Simulation summary

r2SCAN run on Li2MgO2 (space group Fdd2, no. 43) finished: magnetic moment per atom = 0.00 μ_B/atom
r2SCAN run on Sr3Nb4O12 (space group P4/mmm, no. 123) finished: ρ_calc = 5.36 g/cm3, energy above the convex hull of competing phases = 15 meV atom⁻¹, cohesive energy = 6.54 eV atom⁻¹, density of states at the Fermi energy = 0.19 per eV per atom
PBE run on Gd2CuS4 (space group C2/m) finished: formation energy per atom = -1.45 eV atom⁻¹
HSE06 run on Cs2RbInCl6 (space group Fm-3m, no. 225) finished: calculated direct band gap = 5.29 eV
r2SCAN run on MoCr4GaSi2 (space group I4/mcm, no. 140) finished: V/N = 13.8 Å3/atom
r2SCAN+rVV10 run on Cs2ThBr6 (space group Fm-3m, no. 225) finished: ρ_calc = 4.73 g/cm3, energy above the convex hull of competing phases = -70 meV atom⁻¹, cohesive energy = 3.95 eV atom⁻¹
r2SCAN+rVV10 run on NpOF2 (space group P63mc, no. 186) finished: formation energy per atom = -3.86 eV atom⁻¹
r2SCAN run on Zr6Ru2Cu (space group I4/mcm, no. 140), no spin finished: ρ_calc = 7.66 g/cm3, cohesive energy = 5.93 eV atom⁻¹, density of states at the Fermi energy = 1.378 per eV per atom
r2SCAN run on Li3SCl (space group P63mc) finished: V/N = 17.8 Å3/atom
r2SCAN+U run on CoMnFe4O8 (space group C2/m) finished: maximum on-site magnetic moment = 4.07 μB, magnetization = 0.62 T, magnetic energy difference ΔE = E_other − EFM (lowest-energy other order) = -247 meV per magnetic atom; vs observed: Co0.5Mn0.5Fe2O4 (Fd-3m): saturation moment per atom 0.53 μB (nanostructure, 4.2 K, VSM to 12 T)
HSE06 run on BaMg5Sb4 (space group P-3m1, no. 164) finished: calculated direct band gap = 1.68 eV
PBE run on HfPd (space group Cmcm, no. 63) finished: shear modulus G = 31 GPa, Young's modulus E = 86 GPa
a learned potential, on a structure that the potential relaxed and DFT didn't run on SrY2TiO6 (space group Pc) finished: V_MLIP (MLIP-relaxed geometry, not DFT-relaxed) = 12.86 Å3/atom, ΔEf with both energy and relaxation from an ML potential instead of DFT = -3.648 eV atom⁻¹, ML-potential decomposition energy (negative if stable, structure relaxed by the potential and not by DFT) = 83 meV atom⁻¹
r2SCAN run on O3-NaCrO2 (space group R-3m) finished: maximum on-site magnetic moment = 2.41 μB, magnetization = 0.00 T, magnetic energy difference ΔE = E_other − EFM (lowest-energy other order) = -32 meV per magnetic atom
r2SCAN run on KCuMoS4 (space group C2, no. 5) finished: calculated direct band gap = 1.70 eV
r2SCAN+rVV10 run on BaLaTl2 (space group Fm-3m, no. 225) finished: B0 = 40 GPa